Calculated properties

Compound	Symmetry	Case	observed	Theory	Result
Na3BaLuSe4	P-43m	ε_[001] = +1.5%, uniaxial	-	AM05	hole mass (harmonic mean over directions) 1.156 m_e
bismuth ruthenate pyrochlore	-	-1.5% (110) biaxial strain, out-of-plane dimension fixed	-	MACE-MPA-0+D3(BJ) (machine-learned potential)	energy relative to the unstrained cell 7.100 meV/atom; mean in-plane stress, positive in tension -6.183 GPa
PbFI	-	2D sheet, biaxial strain ε_∥ = +1.5%	-	GGA-PBE	ionization energy 6.63 eV
titanium(III) oxychloride	-	2D sheet	-	GGA-PBEsol	work function 5.12 eV
Fe2Pt3PdNi2	Pmm2	-2.4% uniaxial strain along [001]	-	r²SCAN	density of states within about 0.2 eV of the Fermi level 0.621 states/eV per atom; spin polarisation near the Fermi level -45.92 %; largest spin moment on one atom 3.400 μB
hydrogen sulfide	P42nm	-	H2S (P42): volume = 15.50 Å³/atom (diffraction)	PET-OMat-S+D3(BJ) (machine-learned potential)	volume 13.8 Å³ per atom
Si4C3Ge	P-4m2	-	-	PET-OMAD-S (machine-learned potential)	volume 12.4 Å³ per atom
WMoP2Br2	P-6m2	-	-	r²SCAN	density of states within about 0.2 eV of the Fermi level 1.025 states/eV per atom
MgScGaO4	Imma	-	-	MACE-MPA-0 (machine-learned potential)	lowest optical phonon at the zone centre (negative if imaginary) 112.2 cm⁻¹
CoNi2Cu	P2/m	-1.2% (010) biaxial strain	-	MACE-MPA-0 (machine-learned potential)	energy relative to the unstrained cell 3.661 meV/atom; mean in-plane stress, positive in tension -4.434 GPa
tantalum pentoxide	Pbam	-	Ta2O5 (Amm2): band gap = 4.0 eV (powder, diffuse reflectance)	PBE0@PBE	calculated smallest direct gap 5.549 eV
Pb2HfTiO6	Amm2	-	-	GGA-PBEsol	lowest optical phonon at the zone centre (negative if imaginary) -71.04 cm⁻¹; mean electronic relative permittivity 6.704; long-wavelength refractive index (mean over directions) 2.589